First-principles data

Within MACE-MPA-0+D3(BJ) (machine-learned potential), Zn3Te2S (Cmc21) is found to have a formation energy per atom of -0.53 eV per atom.
In2AsPO8 (#5) was studied in DFT (PBE), where its formation energy per atom equals -1.58 eV per atom.
ReSSe (P-3m1) (+2% biaxial strain in the (0001) plane) was studied in r2SCAN+rVV10, where its DOS within ~0.2 eV of EF equals 0.702 states/eV per atom.
TlLiGe (#186) was studied in DFT (PBEsol), where its a equals 4.489 angstrom, its cell parameter along the c axis equals 7.419 angstrom, its density equals 7.285 g/cm^3 and its average nearest-neighbour interatomic distance equals 2.771 angstrom.
AgKBrI (#160) was studied in DFT (PBE), where its computed lowest direct band-gap energy E_dir equals 2.205 eV.
When BiKO2 (C2/c) is measured, the volume is 18.92 Å³/atom (diffraction). BiKO2 (#166) was studied in revPBE+D3(BJ), where its average volume per atom equals 17.5 Å^3/atom.
Fe6PtNi (P4/mmm) was studied in MACE-MPA-0 (machine-learned potential) (remark: without LO-TO splitting), where its highest Γ-point phonon frequency equals 258 cm-1.
Experiment gives Si3N4 (P31c) an optical gap of 5.6 eV (powder, diffuse reflectance edge). α-Si3N4 (#159) was studied in HSE06@PBE, where its computed energy band gap equals 6.09 eV.
In the lab, unstrained MnCsCl3 (R-3m) shows a volume of 27.94 Å³/atom (diffraction). Within PET-OMat-S (machine-learned potential), MnCsCl3 (#166) (uniaxial strain ε = -1.5% along [1-100]) (remark: not the ground state) is found to have an average volume per atom of 29.0 Å^3/atom.
Within PET-MAD-S 1.6+D3(BJ) (machine-learned potential), Al2GaSc2N5 (#166) is found to have a G_Hill of 171.9 GPa, a polycrystalline Young's modulus (Hill) of 415.9 GPa, an elastic stiffness constant C11 of 490.4 GPa, an elastic stiffness constant C12 of 131.9 GPa, an elastic stiffness constant C13 of 88.12 GPa and an elastic stiffness constant C33 of 551.4 GPa.
Experiment gives unstrained BaTiO3 (P4mm) a highest zone-centre phonon of 515 cm⁻¹ (single crystal, Raman). Within DFT (PBEsol), cubic BaTiO3 (Pm-3m) (+0.75% shear strain between [110] and [001]) (remark: without LO-TO splitting) is found to have a highest Γ-point phonon frequency of 470 cm-1.
CuPt-ordered Ga2PAs (R3m) (-1.5% uniaxial strain along [0001]) was studied in DFT (PBE), where its softest optical mode frequency at q = 0 (negative if unstable) equals 67.37 cm-1.
KCsNO8Cl (#119) was studied in DFT-LDA, where its average volume per atom equals 14.9 Å^3/atom.
A freestanding sheet of ZrSe2 was studied in r2SCAN meta-GGA, where its direction-averaged hole mass mh (harmonic mean) equals 0.203 m_0.
A freestanding sheet of Sn2S3Se (+3% uniaxial strain along the shortest lattice vector) was studied in MACE-MPA-0 (machine-learned potential), where its energy difference ΔE with respect to the unstrained lattice equals 6.172 meV per atom and its uniaxial stress (tension positive) equals 1.577 N/m.
Within MACE-MPA-0 (machine-learned potential), NbHfSr2O6 (#123) is found to have a K0 of 160 GPa.